## quartz-type germania
rigid-ion Morse (force field) results
volume: 17 Å³ per atom
measured: volume = 13.53 Å³/atom (diffraction)

## trigonal GeInSbSe [No. 156]
r²SCAN+D3(BJ) results
volume: 30 Å³ per atom

## Ga2Al2B3P7 [Imm2]
DFT-r2SCAN results
lowest optical phonon at the zone centre (negative if imaginary): 90.56 cm⁻¹

## GeSi9 [Imm2]
HLE16 results
remark: doubtful
mean electron mass: 0.32 electron masses